HSE06 run on zinc tin nitride (Pca21) (remark: doubtful: it includes the strain energy of another functional's geometry) finished: energy relative to the Pna21 order = 85.37 meV/atom
r2SCAN+D3(BJ) run on K2MgF2Cl2 (I4/mmm) finished: calculated band gap = 5.72 eV
PET-OMat-S+D3(BJ) (machine-learned potential) run on InGaSeTe (P-6m2) (remark: without LO-TO splitting) finished: top optical phonon = 279 cm⁻¹
MACE-MPA-0+D3(BJ) (machine-learned potential) run on KLiNb2O6 (R3) finished: elastic constant C11 = 124.0 GPa, elastic constant C12 = 21.17 GPa, elastic constant C13 = 34.67 GPa, elastic constant C33 = 183.8 GPa, elastic constant C44 = -12.30 GPa
vdW-DF run on GeBi2SeTe3 (R3m) (remark: doubtful: the gap is so narrow that the bands may be inverted) finished: mean electron mass = 0.60 electron masses
PBE run on Ti8Si5Ge3 (Pm), +3% uniaxial strain along [010] finished: lattice constant a = 7.425 Å, lattice constant b = 3.638 Å, lattice constant c = 9.393 Å, density = 4.947 g/cm³, mean distance to the nearest neighbour = 2.601 Å, shortest distance from Ti to its first shell of neighbours = 2.591 Å
LDA run on Sn4S3Te (R-3m), on the lattice of Ge4S3Te finished: calculated band gap = 0.00 eV
PBE run on V2SSe3 (P3m1) (remark: doubtful: it includes the strain energy of another functional's geometry) finished: energy of formation = -0.74 eV per atom
PBEsol run on Co2NBr (P-4m2) finished: energy of formation = 0.13 eV per atom
PBEsol run on NiFePBr, two-dimensional structure, +1.6% uniaxial strain in its plane, at right angles to a shortest lattice vector, other dimensions held finished: density of states within about 0.2 eV of the Fermi level = 0.633 states/eV per atom, energy relative to the unstrained cell = 1.770 meV/atom, uniaxial stress, positive in tension = 1.052 N/m
GLLB-SC run on boron nitride (P63/mmc), -0.5% biaxial strain in the (0001) plane (remark: doubtful) finished: hole mass (harmonic mean over directions) = 1.653 m_e
PET-OMAD-S (machine-learned potential) run on InGa2N3 (Cm), -1% biaxial strain in the (001) plane finished: volume = 12.6 Å³ per atom
r2SCAN run on cubic cesium hexafluoroaluminate, +1% uniaxial strain along [110], other dimensions held (remark: without LO-TO splitting) finished: top optical phonon = 566 cm⁻¹
MACE-MPA-0 (machine-learned potential) run on Ba2HfTiSe6 (P-3m1), +2% uniaxial strain along [0001] finished: energy relative to the unstrained cell = 2.569 meV/atom, uniaxial stress, positive in tension = 1.462 GPa
HSEsol run on niobium dioxide (I41/a) finished: calculated band gap = 1.15 eV [observed: NbO2 (distorted rutile, body-centred tetragonal, I41/a): band gap = 0.85 eV (film, optical absorption)]
PBE run on Heusler MnCo2Si finished: density of states within about 0.2 eV of the Fermi level = 0.308 states/eV per atom, mean Fermi velocity = 5.132 10⁵ m/s, spin polarisation near the Fermi level = 99.80 %, shear modulus (Hill average) = 109.7 GPa, Young's modulus (Hill average) = 282.3 GPa, elastic constant C11 = 317.4 GPa
PET-OMat-S (machine-learned potential) run on Y2Co2AlAs (P4mm) finished: bulk modulus = 68 GPa
r2SCAN+D3(BJ) run on B2NP (Cmm2), at 4 GPa finished: volume = 11.6 Å³ per atom
optB88-vdW run on NbW (Cmmm), at 12 GPa (remark: doubtful: the k-mesh, or the interpolation on it, may be too coarse) finished: density of states within about 0.2 eV of the Fermi level = 0.569 states/eV per atom
MACE-MPA-0 (machine-learned potential) run on CoCu3 (Cmmm) finished: volume = 11.7 Å³ per atom
MACE-MPA-0 (machine-learned potential) run on WNbS2Te2, sheet finished: energy of formation = -0.57 eV per atom
PET-OMAD-S (machine-learned potential) run on NaLiAs2Se4 (Cm), -1% uniaxial strain along [010] finished: energy relative to the unstrained cell = 0.625 meV/atom, uniaxial stress, positive in tension = -0.897 GPa
PBEsol run on c-zirconia finished: transverse speed of sound in a polycrystal = 4.198 km/s, elastic Debye temperature = 631.9 K [observed: ZrO2 (phase not stated): transverse speed of sound = 3660 m/s (ceramic, sample density 5.70 g/cm3)]
rev-vdW-DF2 run on SiC (P-6m2) finished: lattice constant a = 3.097 Å, lattice constant c = 6.644 Å, density = 2.412 g/cm³, mean distance to the nearest neighbour = 1.788 Å, shortest distance from C to its first shell of neighbours = 1.788 Å, longest distance from C to its first shell of neighbours = 1.788 Å [observed: SiC (hexagonal or cubic): density = 3.217 g/cm³]
LDA run on Hg3S2Se (P3m1), at 4 GPa finished: volume = 24.4 Å³ per atom
PBE run on bismuth (Im-3m) finished: density of states within about 0.2 eV of the Fermi level = 0.643 states/eV per atom, mean Fermi velocity = 13.71 10⁵ m/s
PBE+D3(BJ) run on TiSnSe2Te2 (Pm) (remark: doubtful) finished: density of states within about 0.2 eV of the Fermi level = 0.349 states/eV per atom
PBEsol run on Zn2GeSiN4 (Pc), +2.25% biaxial strain in the (001) plane finished: lattice constant a = 5.224 Å, lattice constant b = 5.462 Å, lattice constant c = 8.123 Å, density = 5.369 g/cm³, mean distance to the nearest neighbour = 1.844 Å, shortest distance from Ge to its first shell of neighbours = 1.861 Å
HSEsol+SOC run on AlBN2 (R3m) finished: calculated band gap = 4.37 eV
r2SCAN run on Na3Y3Se5S (Cm), at 4 GPa (remark: without LO-TO splitting) finished: top optical phonon = 260 cm⁻¹
SevenNet-l3i5+D3(BJ) (machine-learned potential) run on SbY3O6 (R3) finished: bulk modulus = 98 GPa
r2SCAN run on alpha-Ga4GeO8, +4.5% shear strain between [010] and [001] finished: hole mass (harmonic mean over directions) = 3.142 m_e, energy relative to the unstrained cell = 6.305 meV/atom, shear stress = 4.042 GPa